First-principles data

| Compound | Symmetry | System | experimental value | Method | Volume [Å³ per atom] |
|---|---|---|---|---|---|
| Mg5HgTe6 | P3m1 | - | - | MACE-MPA-0 (machine-learned potential) | 35.0 |
| ordered Ga0.5Al1.5O3 | No. 146 | +1.5% biaxial strain in the (0001) plane | - | r²SCAN | 9.0 |
| TaNO | No. 12 | - | volume 13.51 Å³/atom (diffraction) | PET-OMAD-S (machine-learned potential) | 13.4 |
| VInO3 | No. 161 | -3.6% uniaxial strain along [0001] | - | PET-OMat-S (machine-learned potential) | 11.7 |
| Sn2OH2 | No. 12 | - | - | rev-vdW-DF2 | 16.9 |
| TiSiC2 | No. 160 | - | - | PBE | 11.8 |
| HfZr2VTe8 | P3m1 | - | - | rev-vdW-DF2 | 28.4 |
| ordered In0.125Ga0.75Sc0.125N | No. 111 | - | - | PET-MAD-S 1.6 (machine-learned potential) | 12.2 |
| Ag7CuO4 | No. 166 | +1% biaxial strain in the (10-10) plane | - | CHGNet 0.3.0 (machine-learned potential) | 18.0 |
| zinc tetraphosphide | No. 92 | - | - | PBEsol | 17.7 |
| Ag2GeO2 | No. 15 | - | - | PBE | 16.6 |
| TaNb2VO10 | Pm | - | - | PBE+D3(BJ) | 12.3 |
| HgZn5S6 | No. 156 | - | - | LDA | 19.4 |
| WTaGe2Si2 | No. 5 | - | - | PET-OMat-S (machine-learned potential) | 15.1 |
| ordered Sn0.375Si0.625 | No. 215 | - | - | PET-OMat-S (machine-learned potential) | 25.8 |
| GeSb2SeTe3 | R3m | +1.2% uniaxial strain along [0001] | - | PBEsol | 27.8 |